Ge₂H₈N₂ in P2₁/c / PBEsol+D3(BJ) / calculated direct band gap: 2.841 eV
KNaMgCdBi2 in Pmm2 / HSEsol / calculated Eg: 0.16 eV
CaZrSeO₆ in P312 / r2SCAN (remark: doubtful) / orientationally averaged effective hole mass (harmonic average): 5.713 m_0
S in P3₁21 / r2SCAN (remark: without LO-TO splitting) / ω_max(Γ): 493 1/cm; vs expt.: S (Fddd): highest zone-centre phonon 477 cm⁻¹ (the highest of the modes with A_g symmetry, below 20 K, by vibrational spectroscopy)
Ag₂SbGaSe₄ in Ama2 / SevenNet-l3i5 (machine-learned potential) / volume per atom: 28.7 Å³/atom
La₆SbBi₅ in C2/m, uniaxial strain ∥ [100]: +1.5%, transverse dimensions constant / PBEsol / DOS near EF (about ±0.4 eV): 0.212 states/eV per atom / elastic strain energy: 2.106 meV per atom / axial stress under uniaxial loading (tensile positive): 1.304 GPa
HgSnBi₂ in Pmmn / revTPSS / DOS near EF (about ±0.2 eV): 0.493 states/eV per atom
GeSeTe, freestanding sheet, strained -0.5% along both in-plane axes / HSE06 / electron work function: 5.30 eV
Pt2Au in Fd-3m / PET-OMAD-S (machine-learned potential) / volume per atom: 16.6 Å³/atom
MgScZn in P4/nmm / LDA (remark: doubtful: it includes the strain energy of another functional's geometry) / ΔHf: -0.16 eV atom⁻¹
GeTe in Pmma / rev-vdW-DF2 / volume per atom: 34.7 Å³/atom; vs expt.: GeTe (Fm-3m): volume 27.16 Å³/atom (diffraction)
TaCoSi in F4̄3m / r2SCAN / bulk elastic modulus: 220 GPa
MoCoIrGe in F4̄3m / r2SCAN / DOS near EF (about ±0.2 eV): 0.437 states/eV per atom / mean Fermi velocity ⟨vF⟩: 3.306 10⁵ m/s / isotropic shear modulus μ (Hill approximation): 86.94 GPa / VRH Young's modulus: 235.4 GPa / elastic tensor component C11: 334.7 GPa / elastic tensor component C12: 234.9 GPa
Ba₅V₅O₁₄ in P3̄m1, biaxial ε∥ = +1%, (0001) plane / PBEsol / net spin moment: 0.21 μB per atom
HfTa2CrC4 in C2/m / r2SCAN / volumetric mass density: 11.99 g/cm^3 / ⟨dNN⟩: 2.176 angstrom / unit-cell edge length a: 10.44 angstrom / b lattice parameter: 3.161 angstrom / unit cell dimension c: 5.461 angstrom / β (conventional cell): 100.0 degrees
TiMoSe2Te2 in C2/m / rev-vdW-DF2 / DOS near EF (about ±0.4 eV): 0.720 states/eV per atom
Sr3GeO in Pnma, +1.2% uniaxial strain along [010] / PET-OMat-S+D3(BJ) (machine-learned potential) / volume per atom: 25.6 Å³/atom; vs expt.: unstrained Sr3GeO (Pnma): volume 25.73 Å³/atom (diffraction)
YAg₂Ga₂ in I4/mmm / r2SCAN / unit-cell edge length a: 4.266 angstrom / unit cell dimension c: 10.73 angstrom / volumetric mass density: 7.551 g/cm^3 / ⟨dNN⟩: 2.645 angstrom / minimum first-shell coordination distance d_min of Ag: 2.601 angstrom / d_max from Ag to its first coordination shell: 2.601 angstrom
BaSrTiRuO₆ in F4̄3m / r2SCAN / net spin moment: 0.20 μB per atom
BeHg₃SeTe₃ in Amm2, under 1 GPa pressure / HSE06 / calculated direct band gap: 0.569 eV / median energy of optical excitations: 4.004 eV
NbPtS₄ in P2/m / HSE06+D3(BJ) / calculated Eg: 0.00 eV
Nb3Mn5Co3Zn in P3m1 / optB86b-vdW / net spin moment: 0.17 μB per atom
Sr2BiTaO6 in Fm-3m / PBEsol / lowest ω_opt(Γ) (< 0 if imaginary): -206.4 1/cm
Zn₂SnPbW₂O₁₂ in P3̄ / PBEsol / effective mass of electrons: 0.97 m_0